When rhombohedral MgNi2TeO6 in R3, rhombohedral is calculated with r2SCAN+U, the largest local moment is 1.70 μ_B and the energy advantage of parallel spin alignment over the best alternative arrangement is -3 meV per magnetic atom. We ran r2SCAN+rVV10 on tetragonal thallium silver tin telluride (TlAgSnTe4) in I-4, tetragonal and found that its volume is 34.3 Å³ per atom. We ran DFT-PBE on orthorhombic GdMoN2S in Cmcm, orthorhombic and found that its modulus of rigidity is 79 GPa and its Young's modulus is 194 GPa. We ran r2SCAN+rVV10 on beta-KTe in P63/mmc, hexagonal and found that its calculated density is 3.41 g/cm3, its formation energy with respect to competing phases is 17 meV/atom and its cohesive energy (E_coh) is 2.71 eV atom⁻¹. When tetragonal intermetallic SrCd2In2 in I4/mmm, tetragonal is calculated with DFT (r2SCAN), the volume is 27.5 Å³ per atom. When K2NaAl(BO3)2 in P-3m1 is calculated with DFT (r2SCAN), the calculated density is 3.08 g/cm3 and the cohesive energy (E_coh) is 5.49 eV atom⁻¹. When monoclinic Li2CO3 in C2/m, monoclinic is calculated with r2SCAN+rVV10, the magnetization M is 0.00 μB per atom. We ran vdW-DF-cx on orthorhombic lithium copper tantalum selenide (Li2CuTaSe4) in I222, orthorhombic and found that its volume is 22.8 Å³ per atom. When orthorhombic lithium beryllium fluoride (Li2BeF4) in Pbam, orthorhombic is calculated with r2SCAN0, the magnetization M is 0.00 μB per atom. When rhombohedral KNbO3 in R3m is calculated with hybrid DFT (HSE06), the volume is 13.0 Å³ per atom. In experiments on KNbO3 (P4mm), the volume is 12.98 Å³/atom (diffraction). We ran PBE+U on monoclinic cobalt manganese oxide (CoMnO3) in C2/m, monoclinic and found that its magnetization M is 0.00 μB per atom. Experimentally, CoMnO3 (ilmenite, R-3) has a saturation moment per atom of 0.14 μB (approximate, per formula unit). We ran r2SCAN+rVV10 on hexagonal lithium niobium nitride (LiNbN2) in P63/mmc, hexagonal and found that its calculated density is 5.05 g/cm3, its formation energy with respect to competing phases is 59 meV/atom and its cohesive energy (E_coh) is 5.61 eV atom⁻¹. We ran r2SCAN+rVV10 on tetragonal cesium lutetium indium chloride (Cs2LuInCl6) in I4/m, tetragonal and found that its formation energy per atom is -2.24 eV atom⁻¹. When orthorhombic intermetallic Ti3ZnAl6 in Cmmm, orthorhombic is calculated with DFT (r2SCAN), the modulus of rigidity is 86 GPa and the Young's modulus is 208 GPa. We ran DFT (r2SCAN) on tetragonal Ti4FeGeSb2 in I4/mcm, tetragonal and found that its calculated density is 6.91 g/cm3, its formation energy with respect to competing phases is 21 meV/atom, its cohesive energy (E_coh) is 4.59 eV atom⁻¹ and its DOS at the Fermi level is 0.52 per eV per atom. We ran hybrid DFT (HSE06) on TlZn3PTe3 in R3m and found that its calculated VBM–CBM gap is 0.77 eV. When orthorhombic cesium silver fluoride (Cs2AgF4) in Cmce, orthorhombic (bands: r2scan) is calculated with constrained RPA (on r2SCAN's bands without spin), the partially screened Coulomb interaction U of the frontier d bands (cRPA) is 3.0 eV, the cRPA U/W ratio of the frontier d bands is 7.02 and the ion-to-ion electron-transfer cost over the orbitals' spread due to hopping is 7.35. When monoclinic manganese oxide (Mn4O5) in P2/c, monoclinic is calculated with DFT (r2SCAN), the formation energy per atom is -2.00 eV atom⁻¹. We ran DFT (r2SCAN) on tetragonal intermetallic CoPt2Cu in I4/mmm, tetragonal and found that its calculated density is 15.77 g/cm3 and its cohesive energy (E_coh) is 5.14 eV atom⁻¹. When Sc3AuO in Pm-3m is calculated with DFT-PBE, the calculated density is 6.89 g/cm3, the formation energy with respect to competing phases is -29 meV/atom, the cohesive energy (E_coh) is 5.31 eV atom⁻¹ and the DOS at the Fermi level is 0.80 per eV per atom. We ran DFT (r2SCAN) on tetragonal cesium iron nitride (CsFe2N2) in I4/mmm, tetragonal and found that its calculated density is 5.80 g/cm3, its formation energy with respect to competing phases is 27 meV/atom, its cohesive energy (E_coh) is 4.04 eV atom⁻¹ and its DOS at the Fermi level is 0.58 per eV per atom. We ran r2SCAN+rVV10 on rhombohedral potassium lithium sulfide (K3LiS2) in R32, rhombohedral and found that its magnetization M is 0.00 μB per atom. We ran DFT (r2SCAN) on trigonal rubidium protactinium fluoride (Rb2PaF6) in P-31m, trigonal and found that its calculated density is 4.28 g/cm3, its formation energy with respect to competing phases is 50 meV/atom and its cohesive energy (E_coh) is 5.11 eV atom⁻¹. When tetragonal cesium cadmium ruthenium telluride (Cs2CdRuTe4) in I-42m, tetragonal is calculated with r2SCAN+rVV10, the calculated density is 5.48 g/cm3, the formation energy with respect to competing phases is 284 meV/atom and the cohesive energy (E_coh) is 3.00 eV atom⁻¹.